wurtzite BP (P63mc) was studied in DFT (LDA) (remark: without LO-TO splitting), where its top optical phonon equals 817 cm-1. Experiment gives BP (zinc blende, F-43m) a highest zone-centre phonon of 794 cm⁻¹ (300 K, Raman scattering).